DFT results

monoclinic BaMg9Al3 in C2/m, silver-for-magnesium substitution (10-fold site), site fraction 1/36 by r²SCAN => lattice parameter along the a axis 5.754 Å, b 14.39 Å, lattice parameter c 7.735 Å, average of the 10 shortest interatomic distances from the doping site 2.952 Å, volume change per atom -1.115 %
cubic InGa2 in Fd-3m, lead-for-indium substitution, site fraction 1/8 by GGA-PBEsol (remark: doubtful) => electronic DOS in a window of about ±0.4 eV centered on the Fermi energy 0.474 states/eV per atom
Be2Ge2PSbAs2 in C2 by HSE06 => E_form -0.20 eV/atom
anti-bixbyite trimagnesium dinitride, bromine-for-nitrogen substitution (site 2 of 2), site fraction 1/16 by HSE06 (remark: doubtful: the moment doesn't fit the electron count, so bands are partly filled on this k-mesh) => computed widest band gap in the vicinity of the Fermi level 1.731 eV, computed HOMO-LUMO energy gap ΔE_HL 0.000 eV, net spin magnetisation per cell 1.25 Bohr magnetons, largest atomic spin magnetic moment 0.031 Bohr magnetons [experiment: undoped Mg3N2 (Ia-3): band gap = 2.8 eV]
tetragonal Pt8In (001) surface in I4/mmm, d_slab = 3.9 Å by HSE06 (remark: doubtful: it includes the strain energy of another functional's geometry) => surface energy γ 1.93 J/m^2
monoclinic Mo3VS6Se2 in Cm, neutral vanadium self-interstitial, 24-atom supercell by r2SCAN+D3(BJ) (remark: doubtful: the cells may differ in a second way, such as a distortion that only some of them made, so their differences needn't come from the stated change) => electronic DOS in a window of about ±0.4 eV centered on the Fermi energy 0.258 states/eV per atom
tetragonal TiNi2ZnAl4 in I4/mmm, tantalum-for-titanium substitution, site fraction 1/4 by r²SCAN => electronic DOS in a window of about ±0.4 eV centered on the Fermi energy 0.367 states/eV per atom
Fe4Ni in R-3m, (10-11) surface, 8.4 Å film by LDA (remark: doubtful: it includes the strain energy of another functional's geometry) => surface energy γ 3.10 J/m^2
trigonal ordered Cd0.75Zn0.25Se0.625Te0.375 in P3m1, phosphorus-for-selenium substitution (site 2 of 5), site fraction 1/15 by r²SCAN => lattice parameter along the a axis 4.340 Å, lattice parameter c 28.82 Å, average of the 4 shortest interatomic distances from the doping site 2.494 Å, volume change per atom -0.599 %
tetragonal Sc2GeSe in P4/mmm by GGA-PBEsol => electronic DOS in a window of about ±0.4 eV centered on the Fermi energy 0.285 states/eV per atom, Voigt–Reuss–Hill shear modulus 46.84 GPa, isotropic Young's modulus in the Voigt–Reuss–Hill (VRH) scheme 119.3 GPa, isotropic Poisson ratio (VRH) 0.273, polycrystalline longitudinal elastic wave velocity v_l 5.457 km/s, polycrystalline transverse sound velocity 3.048 km/s
tetragonal La4YSe5 in I4/m by HSE12s => electronic DOS in a window of about ±0.2 eV centered on the Fermi energy 0.448 states/eV per atom
tetragonal ZrNbNi2Ge4 in P4mm by optB88-vdW => electronic DOS in a window of about ±0.4 eV centered on the Fermi energy 0.629 states/eV per atom, electron spin polarization in an energy window around E_F -0.73 %, largest atomic spin magnetic moment 0.034 Bohr magnetons
Pd2Pt8Ag in C2/m by HLE17 => electronic DOS in a window of about ±0.4 eV centered on the Fermi energy 1.362 states/eV per atom
La2Pt4PdGa3 in C222, Zn substituting for Ga (8-fold site), 1 in 9 by PET-OMAD-S (machine-learned potential) => substitutional energy 0.31 eV
tetragonal Ba2Pt2InPbGe4 in P4mm by rev-vdW-DF2 => electronic DOS in a window of about ±0.4 eV centered on the Fermi energy 0.362 states/eV per atom
orthorhombic nickel(II) selenate in Cmcm, sulfur-for-selenium substitution, site fraction 1/6 by HSE06 (remark: doubtful: it includes the strain energy of another functional's geometry) => substitutional energy -3.50 eV
tetragonal HfFeGe (001) surface in P4/nmm, d_slab = 12.4 Å by N12 (remark: doubtful: it includes the strain energy of another functional's geometry) => surface energy γ 1.28 J/m^2
NiC4N2H8O4 in C2/m, F substituting for O, 1 in 8 by HSE06 (remark: doubtful: it includes the strain energy of another functional's geometry) => substitutional energy 1.24 eV
monoclinic diarsenic triselenide in C2/m, tantalum-for-arsenic substitution (6-fold site), site fraction 1/12 by MACE-MPA-0+D3(BJ) (machine-learned potential) => substitutional energy -1.51 eV
Mg2Sc2MnS6, (110)-oriented film, around 10 Å in thickness, indices relative to the ordered structure's axes, outermost S exchanged for Se by HSE06 => computed energy gap 2.27 eV
w-boron nitride in P63mc by PBE0-1/3 => computed widest band gap in the vicinity of the Fermi level 7.994 eV, computed HOMO-LUMO energy gap ΔE_HL 7.994 eV [experiment: BN (h-BN, P63/mmc): band gap = 6.1 eV]
hexagonal aluminium diboride in P6/mmm by r²SCAN => lattice parameter along the a axis 2.993 Å, lattice parameter c 3.268 Å [experiment: a = 3.005, c = 3.253 Å (X-ray powder diffraction)]
rhombohedral In2AlN3 in R3, carbon-for-nitrogen substitution (site 2 of 4), site fraction 1/24 by PET-OMat-S (machine-learned potential) => substitutional energy 3.20 eV
rhombohedral IrCo7Si8 in R3, iron-for-cobalt substitution (site 3 of 3), site fraction 1/14 by r²SCAN => substitutional energy 0.60 eV
orthorhombic TaV2Co5 in Cmmm by GGA-PBEsol => mean atomic volume 11.6 Å³ per atom
ilmenite-type magnesium titanium trioxide, chromium-for-titanium substitution, site fraction 1/8 by r²SCAN (remark: doubtful) => computed widest band gap in the vicinity of the Fermi level 1.236 eV [experiment: undoped MgTiO3 (R-3): band gap = 3.7 eV (298 K)]
tetragonal NbVRu2 in P4/mmm by HSE06 => electronic DOS in a window of about ±0.4 eV centered on the Fermi energy 0.610 states/eV per atom
monoclinic MgCd5SeTe5 in Pm, arsenic-for-tellurium substitution (site 1 of 5), site fraction 1/10 by SCAN+rVV10 => computed widest band gap in the vicinity of the Fermi level 0.903 eV, computed HOMO-LUMO energy gap ΔE_HL 0.000 eV
Sc4IrCu2In in R-3m, neutral In vacancy, 32-atom cell by r²SCAN => average outward breathing displacement of the defect's nearest neighbours -0.014 Å, largest displacement of a host atom 0.172 Å
tetragonal Fe2HfF8 in I-42m by HSE06 => mean atomic volume 11.9 Å³ per atom
triclinic ZnVO3 in P-1 by r2SCAN+rVV10 => largest atomic spin magnetic moment 0.791 Bohr magnetons
rhombohedral MgFeCr3AlO8 in R3m, fluorine-for-oxygen substitution (next to 3 Cr and 1 Fe), site fraction 1/16 by r²SCAN (remark: not the ground state) => net spin magnetisation per cell 25.08 Bohr magnetons